DFT results

BiSF (Pnma, no. 62) by SCAN+rVV10 => average volume per atom 18.6 Å3/atom
CsNaLi2Sn2S4 (Cm, no. 8) by PBEsol => average volume per atom 26.5 Å3/atom
AgMn2InTe4 (I-42m, no. 121) by HSE06 => average volume per atom 33.3 Å3/atom
strontium carbonate (R3m, no. 160), +1% uniaxial strain parallel to [1-100] by r²SCAN => average volume per atom 12.8 Å3/atom; vs experiment: unstrained SrCO3 (Pnma): volume 12.95 Å³/atom (diffraction)